Compound & Symmetry & System & experiment & Method & Remark & Result \\
\hline
CdTi2O5 & Cmcm & - & - & HSE & - & theoretical band gap 4.86 eV \\
ordered Mg$_{0.25}$Zn$_{0.75}$Te & I$\bar{4}$2m & (102) face & - & r²SCAN & - & surface energy 0.33 J/m2 \\
corundum-type V2O3 & R-3c & - & ordered moment = 1.2 μB (for V) & r²SCAN & the magnetic order is undecided & largest atomic moment 1.37 μB; magnetisation 0.00 T \\
Sr$_{2}$ZnS$_{3}$ (strontium zinc sulfide) & Pnma & - & - & r²SCAN & without LO-TO splitting & highest zone-center phonon frequency 330 cm-1 \\
intermetallic BaFe$_{2}$Al$_{9}$ & P6/mmm & - & - & r²SCAN & - & volume 18.1 Å³/atom \\
Zr$_{3}$InN (zirconium indium nitride) & Cmcm & - & - & anisotropic Eliashberg theory in r2SCAN & - & superconducting temperature by anisotropic Eliashberg theory in r2SCAN, with any correction for spin-orbit coupling 0.0 K \\
NbRhSb (niobium rhodium antimonide) & F$\bar{4}$3m & (111) face & - & r²SCAN & - & surface energy 1.10 J/m2 \\
Cu2InGaTe4 & I-4 & (110) surface & - & r2SCAN+rVV10 & - & surface energy 0.48 J/m2 \\
MgCN$_{2}$ & R$\bar{3}$m & - & - & Boltzmann equation in r2SCAN & - & share of the lattice thermal conductivity that is tunnelling between modes at 300 K by the Boltzmann equation in r2SCAN 1.05 %; ratio of the best direction's lattice thermal conductivity to the worst's at 300 K by the Boltzmann equation in r2SCAN 1.22; lattice thermal conductivity in its worst direction at 300 K by the Boltzmann equation in r2SCAN 23.76 W/(m K); mean width of the phonons, as a share of their frequency, at 300 K by the Boltzmann equation in r2SCAN 1.11 %; mean lattice thermal conductivity at 300 K by the Boltzmann equation in r2SCAN 25.48 W/(m K) \\
CsLiZnSe$_{2}$ (cesium lithium zinc selenide) & I$\bar{4}$m2 & - & - & r²SCAN & - & Fröhlich coupling α of the electrons 1.367; binding of the electrons' large polaron 28.6 meV; mass of the electrons' large polaron 0.294 mₑ; Fröhlich coupling α of the holes 2.97; binding of the holes' large polaron 62.6 meV; mass of the holes' large polaron 1.996 mₑ \\
chalcopyrite ZnGeP$_{2}$ & I$\bar{4}$2d & - & - & HSE06 with spin-orbit coupling where it matters, over all directions & - & mean electron effective mass 0.38 m_e \\
MoB$_{3}$ (molybdenum boride) & R$\bar{3}$m & (10$\bar{1}$4) face & - & r²SCAN & - & surface energy 3.20 J/m2 \\
β-MgMoO4 & C2/m & gap: G0W0, wavelength: 589, thickness: 500 & refractive index = 1.82 (powder, at 589 nm, least principal value, grain immersion in white light) & r2SCAN with independent particles and G0W0's gap, at long wavelengths & - & long-wave refractive index by independent particles 1.83; long-wave birefringence by independent particles 0.026 \\
CaRh$_{2}$O$_{4}$ (calcium rhodium oxide) & Pnma & - & - & lattice dynamics at Γ (perturbation theory in PBE0, with r2SCAN's k-mesh correction) & - & lowest optical vibration at Γ 100 cm⁻¹; highest vibration at Γ, without the longitudinal shift 710 cm⁻¹ \\
InSCl & P2$_{1}$/c & - & - & r2SCAN+rVV10 & - & density 4.12 g/cm³; energy above competing phases -5 meV/atom; cohesive energy 3.43 eV/atom \\
MgZn4Se5 & I-4 & - & - & HSE & - & formation energy -0.98 eV/atom \\
CdAl$_{4}$Sb$_{4}$S & R3m & - & - & r2SCAN+rVV10 & - & net magnetic moment 0.00 μB/atom \\
Ca4In3Ge4 & C2/m & - & - & r2SCAN+rVV10 & - & formation energy -0.60 eV/atom \\
intermetallic V$_{13}$Re$_{2}$ & P$\bar{1}$ & - & - & r²SCAN & - & bulk modulus 196 GPa \\
Ni$_{2}$Ge$_{3}$O$_{8}$ & C2/m & (001) face & - & r2SCAN+U & - & surface energy 0.56 J/m2 \\
Sr$_{2}$Hf$_{7}$O$_{16}$ (strontium hafnium oxide) & R$\bar{3}$ & - & - & r2SCAN0 & without LO-TO splitting & highest zone-center phonon frequency 812 cm-1 \\
Tl4Mg3F10 & I4/mmm & - & - & BSE on r2SCAN & - & linear dichroism of the F K edge 1.59 Mb; depth of the F K edge's first peak under the conduction band by the Bethe-Salpeter equation 0.3 eV \\
Sc3IrSi3 & Pnma & - & - & Meep, on r2SCAN & - & wire-grid extinction ratio at 248 nm 34.2 dB; wire-grid transmittance at 248 nm 44 % \\
BiSbTeSe2 & R3m & - & highest zone-centre phonon = 186.6 cm⁻¹ (5 K, polarised Raman scattering) & r2SCAN+rVV10 & without LO-TO splitting & highest zone-center phonon frequency 183 cm-1 \\
AgZnGaTe$_{3}$ (silver zinc gallium telluride) & Cm & - & - & HSE06 with spin-orbit coupling & - & excess of the least direct gap over the band gap by HSE06 with spin-orbit coupling 0.00 eV; narrowing of HSE06's band gap by spin-orbit coupling 0.15 eV \\
pyrite-type CdS$_{2}$ & - & - & - & r²SCAN & - & bulk modulus 67 GPa \\
KBiO$_{2}$ (potassium bismuth oxide) & C2/c & - & - & HSE & - & formation energy -1.32 eV/atom \\
MgNb$_{2}$O$_{6}$ (magnesium niobium oxide) & Pbcn & - & - & Boltzmann equation in r2SCAN & - & share of the lattice thermal conductivity that is tunnelling between modes at 300 K by the Boltzmann equation in r2SCAN 10.22 %; ratio of the lattice thermal conductivity in r2SCAN at 300 K in the best direction to that in the worst 1.65; lattice thermal conductivity in r2SCAN at 300 K in the worst direction 4.95 W/(m K); mean width of the phonons, as a share of their frequency, in r2SCAN at 300 K 1.7 %; mean lattice thermal conductivity at 300 K by the Boltzmann equation in r2SCAN 6.12 W/(m K) \\
ScInS$_{3}$ (scandium indium sulfide) & R3m & - & - & optB86b-vdW & - & volume 23.2 Å³/atom \\
intermetallic Mn$_{2}$FeSn$_{3}$ & Cmmm & - & - & r²SCAN & - & volume 19.4 Å³/atom \\
MgAl$_{2}$GeN$_{4}$ & I$\bar{4}$2m & - & - & PBEsol, with HSE06's band energies & - & acoustic phonons' share of the electrons' resistance, to the nearest 5% 20 %; momentum relaxation time of electrons 110 fs; electron mobility from full matrix elements, along the best axis 570 cm²/(V s); size of the Seebeck coefficient with 10¹⁸ electrons per cm³, by that model 410 μV/K; electrons' density-of-states mass on HSE06's bands 0.64 mₑ; electron mobility in the basal plane, where the crystal is tetragonal, trigonal or hexagonal 570 cm²/(V s) \\
YCo$_{2}$Ge$_{2}$ (yttrium cobalt germanide) & I4/mmm & - & - & r²SCAN & - & largest atomic moment 0.92 μB; magnetisation 0.00 T; size of the spin polarisation at Fermi level 0.00 %; lead of parallel spins over the best other order -30 meV per magnetic atom \\